Computed values

Crystal & Symmetry & Method & Volume [Å³/atom] & observed \\
\hline
LiAu₃ intermetallic & P6₃/mmc, no. 194 & PET-MAD-S 1.6 (machine-learned potential) & 16.6 & LiAu3 (Pm-3m): volume 15.68 Å³/atom (diffraction) \\